Q: What does DFT-HSE06 give for wurtzite lanthanum mononitride?
A: The calculated minimum direct energy gap is 2.34 eV.

Task: estimate the DFT-r2SCAN result for strontium titanium niobium oxide (SrTi$_2$Nb$_2$O$_6$) [P4/mmm].
Answer: cell volume per atom 12.2 A^3/atom

Task: estimate the HSE06+D3 result for CdCu$_2$SSe$_3$Sn [Cm].
Answer: calculated minimum direct energy gap 0.91 eV, calculated fundamental gap including spin–orbit effects 0.86 eV, crystal density 5.70 g/cm^3 and E$_{hull}$ (compound itself excluded from the hull) 2 meV/atom

Q: What does DFT-r2SCAN give for AsPPt [P2$_1$3]?
A: The ΔH$_f$ is -0.68 eV/atom.

Q: What does DFT-r2SCAN give for ScRuSi [P-62m]?
A: The ΔH$_f$ is -0.97 eV/atom.

Task: estimate the DFT-r2SCAN result for silver indium gallium telluride (Ag$_2$InGaTe$_4$) [I-4].
Answer: magnetic moment 0.00 Bohr magnetons per atom

Q: What does DFT-r2SCAN give for the (210) surface of barium aluminum sulfide (BaAl$_4$S$_7$) [Pmn2$_1$]?
A: The surface energy per unit area is 0.62 J/m².

Q: What does DFT-r2SCAN give for calcium selenate [Pnma]?
A: The magnetic moment is 0.00 Bohr magnetons per atom.

Task: estimate the DFT-HSE06 result for As$_3$In$_4$P [P-43m].
Answer: calculated minimum direct energy gap 0.66 eV

Experiment gives Cu3TaSe4 (P-43m) a band gap of 2.43 eV (powder, optical absorption).
Task: estimate the HSE06 with spin-orbit coupling result for sulvanite-type Cu3TaSe4 [P-43m].
Answer: calculated band gap E$_g$ 2.38 eV

Task: estimate the DFT-r2SCAN result for cerium gallium hydride (CeGa$_2$H$_2$) [P-3m1].
Answer: cell volume per atom 14.1 A^3/atom

Q: What does DFT-r2SCAN give for the Sc-Fe-Ga compound Sc$_2$Fe$_3$Ga$_4$ [Cmc2$_1$] (no spin)?
A: The crystal density is 6.73 g/cm^3, the atomisation energy per atom is 3.84 eV/atom and the DOS at the Fermi level is 0.652 per eV per atom.

Task: estimate the DFT-r2SCAN result for the sodalite-type Al$_6$Ca$_4$O$_{12}$S(211) surface [I-43m].
Answer: surface energy per unit area 1.43 J/m²

Q: What does DFT-HSE06 give for Ca$_2$MgO$_8$Si$_2$Sr [P-3]?
A: The calculated band gap E$_g$ is 6.81 eV.

Q: What does DFT-r2SCAN give for the (100) surface of potassium thallium selenide (KTlSe$_3$) [P2$_1$/c]?
A: The ionization potential (IP) is 5.08 eV.

Measurements on W2C (hexagonal) find a density of 17.15 g/cm³ (X-ray).
Q: What does DFT-PBEsol give for tungsten hemicarbide [Pbcn]?
A: The crystal density is 17.09 g/cm^3, the E$_{hull}$ (compound itself excluded from the hull) is 66 meV/atom and the DOS at the Fermi level is 0.47 per eV per atom.

When FeAl (B2, Pm-3m) is measured, the Young's modulus is 261 GPa.
Q: What does DFT-r2SCAN give for iron monoaluminide [P4/mmm]?
A: The shear elastic modulus is 57 GPa and the Young's modulus E is 146 GPa.

Q: What does DFT-r2SCAN give for dithallium tritelluride [C2/c]?
A: The magnetic moment is 0.00 Bohr magnetons per atom.

Q: What does DFT-r2SCAN give for Sr2EuTaO6 [R-3]?
A: The ΔH$_f$ is -3.25 eV/atom.

Task: estimate the DFT-r2SCAN result for hafnium niobium carbide (Hf$_4$NbC$_5$) [R-3m].
Answer: cell volume per atom 12.2 A^3/atom

Experimentally, TeF4 (P212121) has a formation enthalpy of -1032.2 kJ/mol (298 K).
Task: estimate the r²SCAN+rVV10 result for TeF4 [P212121].
Answer: ΔH$_f$ -2.27 eV/atom

Q: What does diffusion Monte Carlo on cohesion (with LDA's fixed nodes, against r²SCAN+rVV10) give for Sb$_4$Se$_3$Te$_3$ [Cm]?
A: The DMC correction to the cohesive energy is -0.10 eV/atom.

Task: estimate the DFT-r2SCAN result for manganese gallium boride (MnGaB) [Cmcm].
Answer: crystal density 6.86 g/cm^3, E$_{hull}$ (compound itself excluded from the hull) 157 meV/atom, atomisation energy per atom 4.24 eV/atom and DOS at the Fermi level 0.27 per eV per atom

As measured, CaFe3Ti4O12 (Im-3) has an ordered moment of 3.78 μB (for Fe, 1.5 K, neutron powder diffraction).
Task: estimate the r²SCAN+U result for calcium iron titanium oxide (CaFe$_3$Ti$_4$O$_{12}$) [Im-3] (remark: the magnetic order is undecided).
Answer: largest atom-resolved magnetic moment 3.42 μ_B, μ$_{0M}$ 0.67 T and energy gain of the FM state over the most stable alternative spin configuration 0.0 meV per magnetic atom